Calculated properties

## YZnSn$_{2}$(100) (P4/nmm), 8.6 Å thin film
HSE06 hybrid DFT results
theoretical bandgap energy: 0.00 eV

## Sc$_{2}$MnTiO$_{6}$ (R3), substitutional Bi on the Ti site (Bi$_{Ti}$), 1 in every 4 substituted
TASK results
net magnetic moment of the simulation cell (spin only): 19 μ_B
maximum site-projected spin moment: 4.548 μ_B

## Fe5Ag3PtNi (Pmm2)
EAM (force field) results
mean atomic volume: 13.7 Å^3/atom

## MgMoO$_{4}$ (C2/c)
HSE06+D3 results
lattice parameter along the a axis: 6.247 Å
b lattice parameter: 12.41 Å
c lattice constant: 4.813 Å
calculated density: 4.268 g/cm^3
mean NN distance: 1.825 Å
∠(a, c) of the conventional cell: 129.8 degrees

## SnSb$_{3}$(0001) (R$\bar{3}$m), 11.0 Å thin film
r2SCAN-L results
WF: 4.53 eV

## perovskite InCrO$_{3}$
HISS results
remark: not the ground state
maximum site-projected spin moment: 2.613 μ_B
observed: ordered moment 2.5 μB (for Cr, 1.5 K, neutron powder diffraction)

## Ag$_{2}$HgSnSe$_{2}$Te$_{2}$ (C2), substitutional Mn on the Ag site (Mn$_{Ag}$), 1 in every 8 substituted
DFT (PBEsol) results
energy of substitution: 0.23 eV

## L12 TaRh$_{3}$, substitutional Ag on the Ta site (Ag$_{Ta}$), 1 in every 8 substituted
r2SCAN meta-GGA results
lattice parameter along the a axis: 3.867 Å
⟨d$_{NN}$⟩ (dopant site, 12-fold coordination): 2.770 Å
lattice volume change on a per-atom basis: 0.221 %

## CaMgF$_{4}$ (P4/mmm)
DFT-LDA results
direction-averaged hole mass m$_{h}$ (harmonic mean): 1.916 mₑ

## In3Al2P3Sb2 (R3m)
r2SCAN meta-GGA results
remark: doubtful: the gap is so narrow that the bands may be crossed or inverted
theoretical minimum direct energy gap: 0.031 eV

## PdHg (P2$_{1}$3)
MS-PBEl results
DOS within ~0.2 eV of E$_{F}$: 0.424 states/eV per atom

## Sc$_{2}$SiSe(001) (Cmcm), 7.4 Å thin film
DFT (PBEsol) results
WF: 3.57 eV

## Sc$_{3}$In$_{2}$Al (P4/mmm), neutral Sc on the In site (Sc$_{In}$), supercell of 24 atoms
rVV10 results
DOS within ~0.4 eV of E$_{F}$: 0.908 states/eV per atom

## La$_{2}$Cu$_{4}$Zn$_{3}$In (P$\bar{4}$m2), neutral Cu vacancy (V$_{Cu}$) (site 2 of 3), 30-atom supercell, elemental reference states
r2SCAN meta-GGA results
defect formation energy: 0.45 eV

## ordered PbS$_{0.125}$Se$_{0.875}$ (Pmmm)
revM11 results
theoretical largest spacing between adjacent energy levels near the Fermi level: 5.569 eV
theoretical gap between the highest occupied and lowest unoccupied levels: 5.569 eV

## Sc$_{5}$SbTe$_{4}$ (I4/m)
TASK results
DOS within ~0.2 eV of E$_{F}$: 0.657 states/eV per atom